1. Pb$_7$Se$_8$Sn (space group Fm-3m), constrained to the Pb$_7$SnS$_8$ lattice: SOGGA bulk modulus B$_0$ 85 GPa
2. Ag$_5$Y (space group C2/m), constrained to the ScAg$_5$ lattice: r²SCAN bulk modulus B$_0$ 121 GPa
3. ordered HfSe$_{1.25}$S$_{0.75}$ (space group Pm): vdW-DF2 bulk modulus B$_0$ 29 GPa
4. MnNi$_4$ (space group I4/m): GGA-PBEsol bulk modulus B$_0$ 202 GPa
5. In$_2$N$_3$Zr$_5$ (space group R-3m): PET-OMat-S (machine-learned potential) bulk modulus B$_0$ 136 GPa
6. InNi$_2$ (space group Fd-3m): PET-OMat-S (machine-learned potential) bulk modulus B$_0$ 133 GPa
7. TiRh3B (space group Pm-3m): PET-MAD-S 1.6 (machine-learned potential) bulk modulus B$_0$ 218 GPa
8. CdO$_6$Sc$_2$Sn (space group R3): r²SCAN bulk modulus B$_0$ 172 GPa
9. Ta2CrGe3C6 (space group P3m1): MACE-MPA-0 (machine-learned potential) bulk modulus B$_0$ 160 GPa
10. ordered LaCd$_{0.5}$Zn$_{0.5}$PO (space group P-4m2), constrained to the La$_2$CdZnAs$_2$O$_2$ lattice: GGA-PBEsol bulk modulus B$_0$ 62 GPa
11. La$_2$Sn$_2$Zr (space group Immm): SevenNet-l3i5 (machine-learned potential) bulk modulus B$_0$ 53 GPa
12. Pd8AgGe2 (space group C2/m): MACE-MPA-0 (machine-learned potential) bulk modulus B$_0$ 131 GPa
13. LaSi$_2$SrZn$_2$ (space group Pmma): SevenNet-l3i5 (machine-learned potential) bulk modulus B$_0$ 59 GPa
14. Ag$_3$Ta (space group Fm-3m): EAM (force field) bulk modulus B$_0$ 115 GPa
15. SrGe2Te3 (space group P-3m1): r²SCAN bulk modulus B$_0$ 45 GPa
16. CuAl2 (space group I4/mmm): HSE bulk modulus B$_0$ 100 GPa [experiment: CuAl2 (I4/mcm): bulk modulus 113.4 GPa (4.2 K, ultrasonic pulse-echo)]
17. Ag10Au2In3Bi (space group Pmmm): MACE-MPA-0 (machine-learned potential) bulk modulus B$_0$ 72 GPa
18. Nb$_5$Ni$_2$ (space group I4/mmm): r²SCAN bulk modulus B$_0$ 188 GPa
19. RbMgAgTe2 (space group I-4m2): r²SCAN bulk modulus B$_0$ 23 GPa
20. CdCs$_2$Si (space group Cmcm): PET-OMat-S (machine-learned potential) bulk modulus B$_0$ 11 GPa
21. BaIrO$_6$Rh (space group P-31m): MACE-MPA-0 (machine-learned potential) bulk modulus B$_0$ 79 GPa
22. MoNi7 (space group P-6m2): r²SCAN bulk modulus B$_0$ 240 GPa
23. Ag$_3$AuS$_2$ (space group R32): MACE-MPA-0 (machine-learned potential) bulk modulus B$_0$ 34 GPa
24. In$_5$ScTi$_4$ (space group P4/mmm): PET-OMat-S (machine-learned potential) bulk modulus B$_0$ 85 GPa